{"compound": "Na2BaMg(PO4)2", "space_group": "P-3, trigonal", "measured": "volume 12.17 Å³/atom (diffraction)", "method": "r²SCAN", "average volume per atom [Å3/atom]": 12.1}
{"compound": "intermetallic Pt3Sn", "space_group": "I4/mmm, tetragonal", "measured": "Pt3Sn (Pm-3m): volume 16.00 Å³/atom (diffraction)", "method": "r²SCAN", "average volume per atom [Å3/atom]": 16.4}
{"compound": "Pu2C3-type diyttrium tricarbide", "method": "r2SCAN+rVV10", "average volume per atom [Å3/atom]": 13.9}
{"compound": "KLu2Te4", "space_group": "R-3m", "method": "r²SCAN", "average volume per atom [Å3/atom]": 34.5}
{"compound": "zirconium tungsten aluminum carbide Zr36WAl17C18", "space_group": "P-6m2, hexagonal", "method": "PBEsol", "average volume per atom [Å3/atom]": 16.9}
{"compound": "calcium gold silicide Ca2AuSi3", "space_group": "P6/mmm, hexagonal", "method": "r²SCAN", "average volume per atom [Å3/atom]": 21.2}
{"compound": "Ni18Ge7Si2", "space_group": "P-6m2", "method": "r²SCAN", "average volume per atom [Å3/atom]": 11.6}
{"compound": "intermetallic FeCoPt2", "space_group": "I4/mmm, tetragonal", "method": "r²SCAN", "average volume per atom [Å3/atom]": 13.7}
{"compound": "PdTeSe", "space_group": "P3m1, trigonal", "method": "r2SCAN+rVV10", "average volume per atom [Å3/atom]": 22.0}
{"compound": "calcium magnesium molybdenum oxide Ca2MgMoO6", "space_group": "P21/c, monoclinic", "method": "r²SCAN", "average volume per atom [Å3/atom]": 11.5}
{"compound": "CaBe8N6", "space_group": "I-4", "method": "r²SCAN", "average volume per atom [Å3/atom]": 7.8}
{"compound": "lanthanum magnesium phosphide LaMg2P2", "space_group": "P-3m1, trigonal", "method": "r²SCAN", "average volume per atom [Å3/atom]": 22.3}
{"compound": "strontium yttrium gallium arsenide SrYGa2As3", "space_group": "P3m1, trigonal", "method": "r²SCAN", "average volume per atom [Å3/atom]": 24.8}
{"compound": "barium rhodium copper phosphide Ba2Rh2Cu4P5", "space_group": "I4/mmm, tetragonal", "method": "r²SCAN", "average volume per atom [Å3/atom]": 18.2}
{"compound": "dimolybdenum nitride (Mo2N)", "space_group": "Cmcm, orthorhombic", "measured": "Mo2N (I41/amd): volume 11.76 Å³/atom (diffraction)", "method": "r²SCAN", "average volume per atom [Å3/atom]": 12.0}
{"compound": "intermetallic Mg4NbRh4Ga", "space_group": "Cmmm, orthorhombic", "method": "r²SCAN", "average volume per atom [Å3/atom]": 16.0}
{"compound": "titanium boride TiB4", "space_group": "C2/m, monoclinic", "method": "r²SCAN", "average volume per atom [Å3/atom]": 7.9}
{"compound": "Th5Ni2Sb4Te4", "space_group": "I-4", "method": "r2SCAN+rVV10", "average volume per atom [Å3/atom]": 28.4}
{"compound": "lanthanum orthotellurate (La2TeO6)", "space_group": "P21, monoclinic", "method": "r²SCAN", "average volume per atom [Å3/atom]": 15.2}
{"compound": "scandium(III) molybdate (Sc2Mo3O12)", "space_group": "C2/c, monoclinic", "method": "r²SCAN", "average volume per atom [Å3/atom]": 12.1}
{"compound": "B6AsP5", "space_group": "P3m1, trigonal", "method": "r²SCAN", "average volume per atom [Å3/atom]": 12.0}
{"compound": "AgInGeS4", "space_group": "I-4", "method": "r²SCAN", "average volume per atom [Å3/atom]": 24.8}
{"compound": "tantalum molybdenum nitride TaMo5N9", "space_group": "Cm, monoclinic", "method": "r²SCAN", "average volume per atom [Å3/atom]": 11.1}
{"compound": "praseodymium cobalt silicide Pr2CoSi", "space_group": "R3m, rhombohedral", "method": "r2SCAN+rVV10", "average volume per atom [Å3/atom]": 26.4}
{"compound": "intermetallic Sc3Pt5Bi4", "space_group": "P-43m, cubic", "method": "r2SCAN+rVV10", "average volume per atom [Å3/atom]": 22.3}
{"compound": "Hf3Sn2CN", "space_group": "P21/m, monoclinic", "method": "r²SCAN", "average volume per atom [Å3/atom]": 16.9}
{"compound": "zirconium tin carbide Zr7Sn2C6", "space_group": "P-3m1, trigonal", "method": "r²SCAN", "average volume per atom [Å3/atom]": 15.2}
{"compound": "AlF3", "space_group": "R-3", "measured": "AlF3 (R-3c): volume 10.90 Å³/atom (diffraction)", "method": "r²SCAN", "average volume per atom [Å3/atom]": 11.5}
{"compound": "palladium silver telluride Pd11Ag24Te", "space_group": "Cm, monoclinic", "method": "r²SCAN", "average volume per atom [Å3/atom]": 16.7}
{"compound": "strontium lanthanum aluminum oxide Sr2LaAlO5", "space_group": "Fmmm, orthorhombic", "method": "HSE06", "average volume per atom [Å3/atom]": 14.3}
{"compound": "BaCa11Si4Se10", "space_group": "P21/m, monoclinic", "method": "r²SCAN", "average volume per atom [Å3/atom]": 26.4}
{"compound": "SbSiN", "space_group": "Pca21, orthorhombic", "method": "r²SCAN", "average volume per atom [Å3/atom]": 22.3}